Simulation summary

Formula  Space group  System  Theory  Remark  Result  lab value
V3S2  #139  6 GPa  r2SCAN+D3(BJ)  without LO-TO splitting  highest phonon wavenumber at q = 0 (without LO–TO splitting) 426 cm⁻¹  -
InAl3SbAs3  Pm  -  PET-MAD-S 1.6 (machine-learned potential)  -  formation enthalpy -0.44 eV per atom  -
L12 Fe3Ga  -  -  hybrid DFT (HSE06)  -  N(E) within ~0.2 eV of EF 0.516 states/eV per atom; spin polarisation near the Fermi level -50.73 %; largest local spin magnetic moment μ_spin 2.926 Bohr magnetons  Fe3Ga (Fm-3m): ordered moment 2.5 μB (for Fe)
Rh5Co  #123  3 GPa  DFT-PBEsol  -  net magnetization 0.00 μ_B/atom  -
CsKLiP  #160  -  hybrid DFT (HSE06)  -  calculated smallest valence-to-conduction band gap at the same k-point 0.278 eV  -
RbBa2TaO5  Immm  -  SevenNet-l3i5+D3(BJ) (machine-learned potential)  -  lowest ω_opt(Γ) (< 0 if imaginary) 54.62 cm⁻¹  -
8H-SiC  -  uniaxial strain ∥ [0001]: +3%  DFT-PBEsol  -  calculated smallest valence-to-conduction band gap at the same k-point 2.707 eV  unstrained SiC (cubic, F-43m): smallest direct gap 6.0 eV (300 K)
WPtRh  #107  -  MACE-MPA-0 (machine-learned potential)  -  elastic tensor component C44 132.8 GPa; Poisson's ratio from the Hill-averaged bulk and shear moduli 0.299; longitudinal wave velocity of the polycrystalline aggregate 5.029 km/s; aggregate shear-wave velocity VS 2.693 km/s; elastic-constant Debye temperature TD 360.1 K  -
Cs2Bi2O5  #1  -2.25% strain along the [100] axis, no transverse cell relaxation  DFT-PBEsol  without LO-TO splitting  highest phonon wavenumber at q = 0 (without LO–TO splitting) 574 cm⁻¹  -
BSiPN4  #146  under biaxial strain of +4.5% in the (10-10) plane, other dimensions fixed  DFT (r2SCAN)  -  E(ε) − E(0) 73.44 meV/atom; avg. in-plane stress (+ = tension) 20.41 GPa  -
TiCd2  P6/mmm  -  hybrid DFT (HSE06)  -  elastic tensor component C44 17.30 GPa; largest local spin magnetic moment μ_spin 1.377 Bohr magnetons  -
YZn2Al2  #139  -  WC  -  lowest ω_opt(Γ) (< 0 if imaginary) 101.8 cm⁻¹  -
CdHgZn2S4  #111  -  DFT (r2SCAN)  doubtful  lattice thermal conductivity at 300 K, averaged over x, y and z 3.435 W m⁻¹ K⁻¹; κL (⊥ c, 300 K) 3.798 W m⁻¹ K⁻¹; lattice thermal conductivity κL along c at 300 K 2.709 W m⁻¹ K⁻¹; direction-averaged lattice contribution to the thermal conductivity at 300 K with every element isotopically pure 3.540 W m⁻¹ K⁻¹  -
FeCoNi2  P4/mmm  -  AM05  -  net magnetization 1.39 μ_B/atom  -
NbO  #221  -  WC  -  N(E) within ~0.2 eV of EF 0.380 states/eV per atom  -
V2Au  #12  -2.4% strain along the [001] axis, no transverse cell relaxation  DFT-PBEsol  -  N(E) within ~0.2 eV of EF 0.979 states/eV per atom; E(ε) − E(0) 6.456 meV/atom; uniaxial stress (tension positive) -6.192 GPa  -